Computed values

When the barium platinum antimonide BaPtSb in P-6m2 is calculated with WC (remark: doubtful), the density of states within about 0.4 eV of the Fermi level is 0.571 states/eV per atom.
We ran r²SCAN+D3(BJ) on Zn substituting for In in HgIn in R-3m (under +2.4% of biaxial strain in the (0001) plane, 1 in 16) and found that its substitution energy is 0.45 eV.
We ran r2SCAN meta-GGA on the (100) surface of ZrSiTe (zirconium silicon telluride) in P4/nmm (film thickness 20.4 Å) (remark: doubtful: it includes the strain energy of another functional's geometry) and found that its surface energy is 1.45 J/m².
We ran r2SCAN meta-GGA on LuInAl2O6 in R3 and found that its hole mass (harmonic mean over directions) is 2.303 m_e.
When a free-standing 2D crystal of Cd2I3Cl in R-3m (3-layer) is calculated with PBE+D3(BJ), the calculated smallest direct gap is 2.023 eV.
We ran DFT-LDA on the (11-20) surface of nickel tin arsenide NiSnAs2 in R3m (film thickness 8.0 Å) and found that its work function is 4.46 eV.
We ran GGA-PBE on Al3N2As(100) in Imm2 (film thickness 8.2 Å) and found that its electron affinity is 3.71 eV.
We ran GGA-PBE on diamond cubic elemental silicon(001) in Fd-3m (13.7 Å film with H-terminated surfaces) and found that its surface energy relative to the bulk and H2 molecules is 0.471 J/m².
When Sb on the Si site (SbSi) in calcium magnesium silicide Ca2Mg3Si in R-3m (1 of 4 replaced) is calculated with SevenNet-0 (machine-learned potential), the substitution energy is -1.26 eV.
When Cd2ZnF2Br4 in I4/mmm is calculated with r2SCAN meta-GGA, the calculated band gap is 2.58 eV.
We ran SevenNet-l3i5 (machine-learned potential) on intermetallic FePtNi in P3m1 and found that its shear modulus (Hill average) is 56.41 GPa, its Young's modulus (Hill average) is 154.7 GPa, its elastic constant C11 is 305.1 GPa, its elastic constant C12 is 168.5 GPa, its elastic constant C13 is 122.9 GPa and its elastic constant C33 is 358.4 GPa.
When the (11-20) surface of α-GeTe in R3m (6.2 Å film) is calculated with HSE06@PBE, the calculated smallest direct gap is 0.962 eV.
We ran revPBE on GeSi3 in Imm2 and found that its formation energy is 0.03 eV per atom.
We ran GGA-PBEsol on the (001) surface of CsI3 in Pnma (15.1 Å film) and found that its calculated smallest direct gap is 1.911 eV. In the lab, bulk CsI3 (Pnma) shows a band gap of 1.79 eV (single crystal).
When Cd5Se4Te in I-4m2 is calculated with PBE0, the calculated widest gap near the Fermi level is 1.819 eV and the calculated gap between filled and empty levels is 1.819 eV. Experiment gives CdSe0.8Te0.2 (alloy, P63mc) a band gap of 1.56 eV (film, optical absorption).
We ran DFT-LDA on a free-standing 2D crystal of VF4 (vanadium(IV) fluoride) and found that its ionization energy is 7.19 eV.